Calculated properties

full-Heusler Co2FeGe by HSE06+D3 -> spin moment of Co 1.58 μB, spin moment of Fe 3.29 μB; vs measured: ordered moment = 2.56 μB (for Fe, 5 K, powder neutron diffraction)
half-Heusler TiCoSb by r2SCAN+D4 -> bulk modulus 158 GPa